DFT results

In the lab, AgInO2 (3-layer polytype, R-3m) shows a smallest direct gap of 3.0 eV (powder, diffuse reflectance).
Task: estimate the DFT (r2SCAN) result for 2H-silver indium oxide (P6₃/mmc).
Answer: calculated direct band gap 1.349 eV

Task: estimate the MACE-MPA-0 (machine-learned potential) result for Pd2Ni2GeSi3 (Pm).
Answer: bulk modulus K 149 GPa

Task: estimate the hybrid DFT (HSE06) result for Ga₈P₃As₅ (P2).
Answer: calculated bandgap energy 1.89 eV

Task: estimate the vdW-DF-C09 result for the lanthanum nickel aluminum oxide La₂NiAlO₆ (P4/mmm) (remark: doubtful).
Answer: total magnetic moment per atom 0.03 Bohr magnetons per atom